At the HSE06 level, BaGa2Te4 (space group P4/nbm) shows a calculated minimum direct energy gap of 1.15 eV and a bandgap calculated with spin–orbit coupling (SOC) of 0.89 eV.
According to HSE06, wurtzite-derived orthorhombic ZnSnN2 (space group Pna2_1) has a calculated minimum direct energy gap of 1.36 eV.
At the HSE06 level, Ga2SeS (space group P-3m1) shows a calculated minimum direct energy gap of 2.27 eV.
According to HSE06, As2TeS2 (space group C2/m) has a calculated minimum direct energy gap of 1.55 eV.
According to HSE06, MgSnF4 (space group C2) has a calculated minimum direct energy gap of 4.49 eV and a bandgap calculated with spin–orbit coupling (SOC) of 4.42 eV.
According to HSE06, melilite-type Ca2BeSi2O7 has a calculated minimum direct energy gap of 7.16 eV.
According to HSE06, ErCrTeO6 (space group P-31c) (remark: 4f levels left out) has a calculated minimum direct energy gap of 4.77 eV.
According to HSE06, Ca2SF2 (space group P-3m1) has a calculated minimum direct energy gap of 4.77 eV.
At the HSE06 level, BiAlS2 (space group P2_1) shows a calculated minimum direct energy gap of 0.91 eV.
At the HSE06 level, LiH2AsO4 (space group Pna2_1) shows a calculated minimum direct energy gap of 6.30 eV.
At the HSE06 level, Fe8O9 (space group P1) shows a calculated minimum direct energy gap of 1.67 eV, a mass per unit volume of 5.63 g/cm³ and a formation energy with respect to competing phases of 49 meV/atom.
According to HSE06, BiInSe3 (space group P2_1/m) has a calculated minimum direct energy gap of 1.62 eV and a bandgap calculated with spin–orbit coupling (SOC) of 0.99 eV. In the lab, BiInSe3 (alloy, R-3m) shows a band gap of 0.85 eV (film, optical).
At the HSE06 level, Sr4Bi2O (space group I4mm) shows a calculated minimum direct energy gap of 1.60 eV and a bandgap calculated with spin–orbit coupling (SOC) of 0.88 eV.
At the HSE06 level, Ba2MnO3 (space group C2/c) shows a calculated minimum direct energy gap of 3.53 eV, a mass per unit volume of 5.88 g/cm³ and a formation energy with respect to competing phases of -11 meV/atom.
At the HSE06 level, MgNi4O8 (space group R-3m) shows a calculated minimum direct energy gap of 1.98 eV, a mass per unit volume of 4.77 g/cm³ and a formation energy with respect to competing phases of 165 meV/atom.
According to HSE06, chalcopyrite ZnSiP2 has a calculated minimum direct energy gap of 1.98 eV. Measurements on it find a smallest direct gap of 2.96 eV (300 K, electroreflectance).
At the HSE06 level, Cs2Li3Br5 (space group C2/m) shows a calculated minimum direct energy gap of 5.70 eV and a bandgap calculated with spin–orbit coupling (SOC) of 5.57 eV.
According to HSE06, CuMgInTe3 (space group Cm) has a calculated minimum direct energy gap of 1.36 eV.
According to HSE06, SrBi2Se4 (space group R-3m) has a calculated minimum direct energy gap of 1.10 eV and a bandgap calculated with spin–orbit coupling (SOC) of 0.38 eV.
At the HSE06 level, LiAsTeO6 (space group P-31c) shows a calculated minimum direct energy gap of 4.91 eV and a bandgap calculated with spin–orbit coupling (SOC) of 4.70 eV.
According to HSE06, alpha-SrCN2 (space group Pnma) has a calculated minimum direct energy gap of 5.48 eV and a bandgap calculated with spin–orbit coupling (SOC) of 4.84 eV.
At the HSE06 level, Ca2SiB2O7 (space group P-42_1m) shows a calculated minimum direct energy gap of 7.86 eV.
According to HSE06, CaIrF6 (space group R-3) has a calculated minimum direct energy gap of 2.18 eV.
At the HSE06 level, CaAgAsO4 (space group Cmcm) shows a calculated minimum direct energy gap of 4.10 eV.